Compound, Space group, Case, Functional, Remark, Result, experiment
cubic Na₈S₃O, Pm-3m, -, PBE, -, VRH shear modulus G 16.34 GPa; Hill-averaged Young's modulus 41.53 GPa; maximum phonon frequency at Γ (simulation cell) 263.5 cm^-1; ΔE_mix vs. Fm-3m Na₂O and Fm-3m Na₂S 44.95 meV/atom; polycrystalline Poisson's ratio ν (Hill average) 0.271; polycrystalline longitudinal elastic wave velocity vl 5.197 km s⁻¹, -
B1 AgBr, -, -, PBE, -, VRH shear modulus G 8.60 GPa; Hill-averaged Young's modulus 24.04 GPa; elastic stiffness coefficient c11 53.02 GPa; elastic stiffness coefficient c12 31.96 GPa; elastic stiffness coefficient c44 7.51 GPa; maximum phonon frequency at Γ (simulation cell) 116.1 cm^-1, "shear modulus = 8.8 GPa, Young's modulus = 24.7 GPa, C11 = 56 GPa (single crystal, 298 K), C12 = 33 GPa (rock-salt, single crystal, 300 K), C44 = 7.2 GPa (bromyrite, single crystal, 299 K)"
trigonal ordered In₀.₅Ga₀.₅Sb₀.₅P₁.₅, P3m1, -, PET-OMAD-S (machine-learned potential), -, VRH shear modulus G 14.37 GPa; Hill-averaged Young's modulus 39.50 GPa; elastic stiffness coefficient c11 88.15 GPa; elastic stiffness coefficient c12 69.97 GPa; elastic stiffness coefficient c13 31.87 GPa; elastic stiffness coefficient c33 59.06 GPa, -
cubic InB₃N₄, P-43m, -, PBEsol, -, VRH shear modulus G 151.5 GPa; Hill-averaged Young's modulus 384.4 GPa; elastic stiffness coefficient c11 456.3 GPa; elastic stiffness coefficient c12 186.9 GPa; elastic stiffness coefficient c44 163.9 GPa, -
hexagonal MoP, P-6m2, under 2 GPa, PET-OMAD-S (machine-learned potential), -, VRH shear modulus G 115.6 GPa; Hill-averaged Young's modulus 296.6 GPa; elastic stiffness coefficient c11 313.8 GPa; elastic stiffness coefficient c12 134.2 GPa; elastic stiffness coefficient c13 193.2 GPa; elastic stiffness coefficient c33 441.2 GPa, -
ε-ZrH₂, I4/mmm, -, PET-MAD-S 1.6 (machine-learned potential), doubtful: it relaxed to a cell whose proportions differ from the given one's by over 8%, VRH shear modulus G 29.07 GPa; Hill-averaged Young's modulus 79.17 GPa; elastic stiffness coefficient c11 150.4 GPa; elastic stiffness coefficient c12 45.94 GPa; elastic stiffness coefficient c13 87.42 GPa; elastic stiffness coefficient c33 115.2 GPa, -
pyrite FeS₂, -, -, PBEsol, -, VRH shear modulus G 151.8 GPa; Hill-averaged Young's modulus 356.6 GPa; elastic stiffness coefficient c11 455.6 GPa; elastic stiffness coefficient c12 46.26 GPa; elastic stiffness coefficient c44 124.0 GPa, "shear modulus = 132.5 GPa (pyrite), Young's modulus = 286.8 GPa (pyrite, 298 K, average value), C11 = 381.8 GPa (single crystal, 300 K), C12 = 31 GPa (single crystal, ultrasonic), C44 = 105.2 GPa (pyrite, single crystal, 298 K)"
cubic ordered Sr₀.₂₅Ca₀.₇₅O, Pm-3m, -, PET-OMAD-S (machine-learned potential), -, VRH shear modulus G 71.30 GPa; Hill-averaged Young's modulus 174.5 GPa; maximum phonon frequency at Γ (simulation cell) 392.8 cm^-1; ΔE_mix vs. Fm-3m SrO and Fm-3m CaO 40.29 meV/atom; polycrystalline Poisson's ratio ν (Hill average) 0.223; polycrystalline longitudinal elastic wave velocity vl 7.159 km s⁻¹, -